Simulation summary

## Pb4SSe2Te in Cmmm
HSE06 results
computed E_g: 0.68 eV

## tetragonal MgAu5P in #123
HSE06 results
computed E_g: 0.00 eV

## trigonal Pb3SnCd2S6 in #164
HSE06 results
computed E_g: 0.96 eV

## beta-acetonitrile (C2H3N) in Cmc21
HSE06+D3 results
computed E_g: 8.22 eV

## tetragonal Pb4SnS4Te in #107, uniaxially strained by +0.5% along [100]
HSE06 results
computed E_g: 0.85 eV

## monoclinic La4Pd3Rh in #8, atomic ordering with Cm symmetry
r2SCAN+SOC results
computed E_g: 0.00 eV

## orthorhombic RbTlAu2I4 in #23
HSE06 results
computed E_g: 3.77 eV

## tetragonal La5Ag4Sn in #123, [110]–[001] shear strain: +3.38%
BLYP results
computed E_g: 0.00 eV

## tetragonal PtMn in #123, +3% isotropic strain within the (100) plane
HSE03 results
computed E_g: 0.00 eV
measured: unstrained PtMn (P4/mmm): band gap = 0 eV (metallic, no gap)

## monoclinic ZnN6 in #5, -2% isotropic strain within the (001) plane
DD-r2SCANH results
computed E_g: 6.69 eV

## triclinic C18H12Br4 in #2, at 4 gigapascals
LDA results
computed E_g: 1.04 eV

## cubic Cs2NaCoC6N6 in #225, +1.2% isotropic strain within the (001) plane
HSE06 results
computed E_g: 6.80 eV

## rhombohedral COS in #160, at 2 gigapascals
DD-r2SCANH results
computed E_g: 7.63 eV

## monoclinic Pb3Te2Br2 in #12
HSE06 results
computed E_g: 1.56 eV

## tetragonal Zr2TaMn3 in #123
r2SCAN results
computed E_g: 0.00 eV

## α-cristobalite SiO2 in P41212
evGW0@r2SCAN results
computed E_g: 9.29 eV
measured: SiO2 (phase not stated): band gap = 9.0 eV (300 K)